DFT results

HSE06+TS (on r2SCAN+rVV10's structures) predicts that GaAlS3 (#150) (scheme: MBD-FI, parts: layers) has a HSE06 exfoliation energy E_exf with TS dispersion correction of 19.7 meV/Å^2.
a hybrid's calculation of manganese's light (HSE06 ΔSCF on r2SCAN+U's structure, scaled to measurement) predicts that double perovskite La2MgHfO6 has a photon energy of Mn(II) emission of 1.58 eV.
r2SCAN meta-GGA gives the fluorite-type PtGa2 (211) surface a surface energy of 1.23 J m⁻².
r2SCAN meta-GGA gives Sr4Zr3Ti3O16 (#119) a formation energy from the elements of -3.50 eV per atom.
a learned potential, on a structure that the potential relaxed and DFT didn't gives CsTa9W4GaBi4 (#47) a V_MLIP (MLIP-relaxed geometry, not DFT-relaxed) of 22.33 Å3/atom, an energy of formation ΔE_f from a machine-learned interatomic potential at the geometry optimized with that potential rather than DFT of -0.039 eV per atom and a ML-potential decomposition energy (negative if stable, structure relaxed by the potential and not by DFT) of 122 meV/atom.
r2SCAN meta-GGA gives O3-NaScO2 a total magnetic moment per atom of 0.00 Bohr magnetons per atom.
an optimally tuned hybrid with spin-orbit coupling gives paracostibite (CoSbS) a theoretical band-gap energy of 0.76 eV. When it is measured, the band gap is 0.69 eV (polycrystal, Arrhenius slope of the intrinsic resistivity above 700 K).
r2SCAN+U+rVV10 gives the Cu9O10 (001) surface (#2) a work function Φ of 6.55 eV.